DFT results

Crystal	Symmetry	Case	Theory	Remark	Result	lab value
GeHf3N8Sn4	Pm, No. 6	-	optB88-vdW	-	m_h* (harmonic average over directions) 0.749 m0; mixing energy relative to SnGeN2 and SnHfN2 in the Ima2 structure 0.795 meV per atom	-
alpha-AlC2Ti3	-	vanadium incorporated on the titanium sublattice (3-fold site), 1-in-24 replacement	r2SCAN+rVV10	-	substitution energy E_sub 0.4 eV	-
FeKSe2	C2/c, No. 15	neutral V_Fe defect, 32-atom simulation cell	r2SCAN+rVV10	-	total spin moment per cell 2 Bohr magnetons; maximum atom-resolved spin moment 3.345 Bohr magnetons	-
InN4Y3	Pm-3m, No. 221	-	DFT-LDA	doubtful: it includes the strain energy of another functional's geometry	heat of formation -1.5 eV per atom	-
MgZnSe2	R3m	-	DFT (PBEsol)	-	conduction-band effective mass 0.13 m0	-
Cl4MgNa2 (100)	Pbam, No. 55	d_slab = 10.3 Å	PBEsol+D3	-	VBM depth below vacuum 6.5 eV	-
NiRe3 (0001)	P63/mmc, No. 194	d_slab = 6.6 Å	DFT (PBE)	-	nearest-neighbor distance averaged over all atoms 2.626 Å; film thickness measured between the outermost atomic centers 4.267 Å; shortest interatomic distance 2.615 Å	-
MnP-type GeNi	-	-	PET-OMat-S (machine-learned potential)	-	cell volume per atom 14 Å³ per atom	volume 13.40 Å³/atom (diffraction)
Bi3GeSbTe7	P3m1, No. 156	-	HSE06@PBE	-	calculated largest energy gap near the Fermi level 0.528 eV; calculated electronic gap between occupied and empty levels 0.528 eV	-
AgLi (10-10)	P63/mmc, No. 194	d_slab = 7.6 Å	revPBE	-	average DOS within approximately ±0.2 eV of the Fermi level 0.314 states/eV per atom	-
Ga8SSe4Te3	P3m1, No. 156	Al_Ga defect (site 3 of 8), 1-in-24 replacement	HSE06@PBE	-	calculated largest energy gap near the Fermi level 0.917 eV; calculated electronic gap between occupied and empty levels 0.917 eV	-
C49 HfSi2 (110)	-	d_slab = 3.6 Å	DFT (r2SCAN)	doubtful: it includes the strain energy of another functional's geometry	surface formation energy 2.0 J/m²	-
C49 Si2Ti	-	Ga_Si defect (8-fold site), 12.5% Ga doping, +1.5% biaxial strain in the (010) plane	DFT (PBE)	-	lattice constant a 3.600 Å; unit-cell parameter b 13.53 Å; cell length c 3.632 Å; mean dopant-site bond length (CN = 8) 2.648 Å; volume change per atom 0.759 %	-
GeSi4Sn	C2221, No. 20	-	TPSS	doubtful: it includes the strain energy of another functional's geometry	heat of formation 0.1 eV per atom	-
Cu2InO4Sc (11-20)	P-3m1, No. 164	d_slab = 8.1 Å	DFT (r2SCAN)	-	VBM depth below vacuum 4.3 eV	-
Ba2SnPbO6	I4/m	(100) surface, 8.9 Å film	rVV10	-	EA 5.6 eV	-
ordered W0.5Mo0.5Se2	Pmmn, No. 59	two-dimensional crystal, 1-layer	MACE-MPA-0+D3(BJ) (machine-learned potential)	-	heat of formation -0.6 eV per atom	-
Zr (111)	Fm-3m, No. 225	d_slab = 7.7 Å	DFT (r2SCAN)	-	average DOS within approximately ±0.2 eV of the Fermi level 1.686 states/eV per atom	-
3R-S2W	R3m, No. 160	two-dimensional crystal, 4 layers thick	HSE03	doubtful	VBM depth below vacuum 5.2 eV	S2W (R3m): ionisation energy 5.74 eV (film, 1 layer)
ordered Sn0.5Ge0.5O2	Cmmm, No. 65	In_Ge defect, 1-in-4 replacement	DFT (PBE)	-	lattice constant a 6.684 Å; unit-cell parameter b 6.706 Å; cell length c 3.132 Å; mean dopant-site bond length (CN = 6) 2.154 Å; volume change per atom 4.886 %	-
rock-salt AgCl	Fm-3m	(110) surface, 9.6 Å film	HSE06@PBE	-	calculated smallest valence-to-conduction band gap at the same k-point 2.493 eV	bulk AgCl (Fm-3m): smallest direct gap 5.15 eV (single crystal, direct transition at zone centre)
CGeSiSn	P3m1, No. 156	-	SevenNet-l3i5 (machine-learned potential)	-	cell volume per atom 19 Å³ per atom	-
CsKSnCl6	F-43m	(110) surface, 14.9 Å film	PBE+D3(BJ)	doubtful: it includes the strain energy of another functional's geometry	surface formation energy 0.2 J/m²	-
Bi3Sb3Se4S2	P3m1	neutral Sb vacancy (site 3 of 3), 36-atom cell, from the pure elements	rev-vdW-DF2	-	formation enthalpy 1.1 eV	-